DFT results

[DFT (PBEsol)] cubic double perovskite WMgBa2O6 (remark: doubtful): directionally averaged hole effective mass (harmonic mean) = 1.692 m₀
[r2SCAN+SOC] BiCuSe2 (R3m): V/N = 27.9 Å^3/atom
[PBEsol+D3] Ag3SO4F (P-43m): effective mass of electrons = 0.42 m₀
[SevenNet-0+D3(BJ) (machine-learned potential)] SnAg2SeSTe (Cc): bulk modulus = 48 GPa
[PET-OMat-S (machine-learned potential)] Fe5V3 (R32): G_VRH = 81.47 GPa, Hill-averaged Young's modulus = 210.3 GPa, c11 = 278.8 GPa, c12 = 112.3 GPa, c13 = 118.7 GPa, c33 = 252.3 GPa
[MACE-MPA-0 (machine-learned potential)] Pt10RhIr (I4/mmm): V/N = 15.4 Å^3/atom
[DFT (PBEsol)] NbRbO3 (R3m), on the lattice of KNbO3: ε_s = 46.2; vs expt.: unstrained NbRbO3 (Amm2): static permittivity 76 (powder, 200 K, dielectric measurement)
[HSEsol] BiIn (P4/nmm), +1.5% shear strain between [100] and [001]: electronic density of states near the Fermi level (within about 0.2 eV) = 0.201 states/eV per atom, average Fermi velocity = 7.427 10⁵ m/s, strain-induced change in total energy = 0.693 meV atom⁻¹, τ_shear = 0.502 GPa
[sX-LDA] HfSe2 (R-3m), at 1 GPa: calculated minimum direct band gap = 1.716 eV; vs expt.: HfSe2 (1T, P-3m1) at ambient pressure: smallest direct gap 2.02 eV (reflectivity)
[MACE-MPA-0 (machine-learned potential)] CrTiAg2S4 (P2/m): G_VRH = 18.56 GPa, Hill-averaged Young's modulus = 49.36 GPa, Poisson's ratio (Voigt–Reuss–Hill average) = 0.330, longitudinal wave velocity of the polycrystalline aggregate = 3.952 km s⁻¹, aggregate shear-wave velocity V_S = 1.990 km s⁻¹, Debye characteristic temperature from elastic data = 246.2 K
[optPBE-vdW] GaZn2AgTe4 (I-42m): effective mass of electrons = 0.05 m₀
[DFT (PBEsol)] NbScO4 (C2/c): ε_s = 31.0
[PET-OMat-S (machine-learned potential)] KCsSe (P4_2/mmc) (remark: without LO-TO splitting): highest phonon wavenumber at q = 0 (without LO–TO splitting) = 113 cm⁻¹
[HSE06 hybrid DFT] β-TaNO (P21/c), +2% biaxial strain in the (001) plane, other dimensions held: calculated minimum direct band gap = 3.278 eV; vs expt.: unstrained TaNO (P21/c): smallest direct gap 2.67 eV (powder, optical)
[DFT-LDA] TaF4 (I4/mmm): softest optical mode frequency at q = 0 (negative if unstable) = 115.4 cm⁻¹
[r2SCAN meta-GGA] Sn7Ge3PbSi (P3m1), at 1.5 GPa: V/N = 30.3 Å^3/atom
[DFT (PBEsol)] LiNaCs2Te2 (P-4m2): ε_s = 9.6
[PET-OMAD-S (machine-learned potential)] MoTaZrSi6 (P2): bulk modulus = 164 GPa
[MVS] Ba3STe2 (I4/mmm) (remark: doubtful): effective mass of electrons = 0.40 m₀
[WC] Ga3Sr2Ba (P-1): calculated energy band gap = 0.00 eV
[TM] V3WC4 (Amm2) (remark: doubtful: the cell isn't fully relaxed): formation energy per atom = 0.22 eV/atom
[HSE06 hybrid DFT] HfAl2MgO6 (R3), on the lattice of MgGa2HfO6 (remark: without LO-TO splitting): highest phonon wavenumber at q = 0 (without LO–TO splitting) = 661 cm⁻¹
[DFT-LDA] SnSi3 (P-6m2), +1% uniaxial strain along [0001]: electronic density of states near the Fermi level (within about 0.2 eV) = 0.121 states/eV per atom
[PBEsol+DMFT] Mo3WC4 (P-6m2): largest persistent d-electron local moment in the paramagnet = 0.064 Bohr magnetons, largest unscreened (instantaneous) d-shell local moment = 1.702 Bohr magnetons, mass enhancement factor = 1.045